DFT results

Calculations on MnFeCo2Ni4 (space group No. 25) with DFT (r2SCAN) yield a net spin moment of 1.6 μB per atom.
With DFT (PBEsol), we obtain for Ca3MnO4 (space group No. 12) ((010) in-plane biaxial strain of -0.5%) a net spin moment of 0.6 μB per atom.
With RPBE, we obtain for Ti3CrMo2N6 (space group No. 174) ((0001) in-plane biaxial strain of +1.5%) a net spin moment of 0.1 μB per atom.
With DFT (r2SCAN), we obtain for ScFe2O4 (space group I41/a) a net spin moment of 0.0 μB per atom.
Calculations on a sheet of Mn2AsPS6 (+3% biaxial strain in its plane) with SCAN yield a net spin moment of 0.8 μB per atom.
With DFT (PBE), we obtain for Hf2TiMoSi2 (space group No. 11) ((010) in-plane biaxial strain of +1.2%) a net spin moment of 0.1 μB per atom.
Calculations on WMoCo2Al4 (space group Pmm2) (-0.5% biaxial strain in the (001) plane) with DFT (PBE) (remark: not the ground state) yield a net spin moment of 0.1 μB per atom.
With TPSS, we obtain for NaCl-type TbSe a net spin moment of 2.8 μB per atom.
Calculations on LiVC2O6 (space group No. 155) with SCAN yield a net spin moment of 0.2 μB per atom.
Calculations on NiPt (space group No. 166) (ferromagnetic) with SCAN yield a net spin moment of 0.6 μB per atom. In experiments on Ni0.5Pt0.5 (alloy, Fm-3m), the saturation moment per atom is 0.22 μB (average moment per atom).
With DFT (PBEsol), we obtain for V2SeTe (space group No. 187) (remark: not the ground state) a net spin moment of 1.0 μB per atom.
Calculations on Heusler FeCo2Ge (space group No. 225) with RPBE yield a net spin moment of 1.4 μB per atom. In experiments on it, the saturation moment per atom is 1.39 μB (at 4.2 or 5 K).
With DFT (PBEsol), we obtain for ScBiFe2O6 (space group No. 146) ((0001) in-plane biaxial strain of +4.5%) (remark: doubtful: the run may have ended in a false, metastable or unconverged electronic or spin state) a net spin moment of 0.9 μB per atom.
With DFT (PBEsol), we obtain for CeRu2Si2 (space group No. 139) a net spin moment of 0.1 μB per atom.
Calculations on MnFe2Ni9 (space group No. 65) ((100) biaxial strain, ε_∥ = +3%, ε_⊥ = 0) with DFT (PBE) yield a net spin moment of 1.2 μB per atom.
With DFT (PBEsol), we obtain for Nd2AlGaO6 (space group R-3) (+3% biaxial strain in the (0001) plane, other dimensions held) a net spin moment of 0.6 μB per atom.
With DFT (r2SCAN), we obtain for FeCo3Si2O8 (space group Imma) a net spin moment of 0.1 μB per atom.
Calculations on Hf3V2Se8Te2 (space group No. 156) (+1.5% strain applied along the [1-100] axis) with DFT (LDA) yield a net spin moment of 0.2 μB per atom.
With DFT (r2SCAN), we obtain for La2Y2Ni3O10 (space group No. 139) a net spin moment of 0.2 μB per atom.
With DFT (LDA), we obtain for PdCo5 (space group P-6m2) (-2.4% biaxial strain in the (11-20) plane) a net spin moment of 1.4 μB per atom.
With DFT (LDA), we obtain for CoSb2O6 (space group No. 136) a net spin moment of 0.3 μB per atom.
Calculations on Mg3CrO5 (space group P4/nmm) with DFT (r2SCAN) yield a net spin moment of 0.2 μB per atom.
Calculations on Na5FeO4 (space group No. 59) with PBE+U yield a net spin moment of 0.5 μB per atom.
With hybrid DFT (HSE06), we obtain for Ca6MnN5 (space group P63/mcm) (spins ferromagnetic) a net spin moment of 0.2 μB per atom.
Calculations on CuZnO2 (space group P3m1) with DFT (r2SCAN) yield a net spin moment of 0.2 μB per atom.
Calculations on WC-type VC with WC yield a net spin moment of 0.3 μB per atom.
Calculations on Fe2Pt2PdNi3 (space group No. 25) with vdW-DF-cx yield a net spin moment of 1.2 μB per atom.
With DFT (PBE), we obtain for HfCo3B4 (space group P63/m) a net spin moment of 0.0 μB per atom.
With DFT (r2SCAN), we obtain for TaMnFe4 (space group P-6m2) a net spin moment of 1.9 μB per atom.
Calculations on VWO4 (space group Pc) with DFT (PBEsol) yield a net spin moment of 0.2 μB per atom.
Calculations on BaSrRu2O6 (space group No. 44) ((001) in-plane biaxial strain of -1%) with hybrid DFT (HSE06) yield a net spin moment of 0.4 μB per atom.
Calculations on MnFePt2 (space group No. 119) with DFT (PBEsol) (remark: not the ground state) yield a net spin moment of 1.8 μB per atom.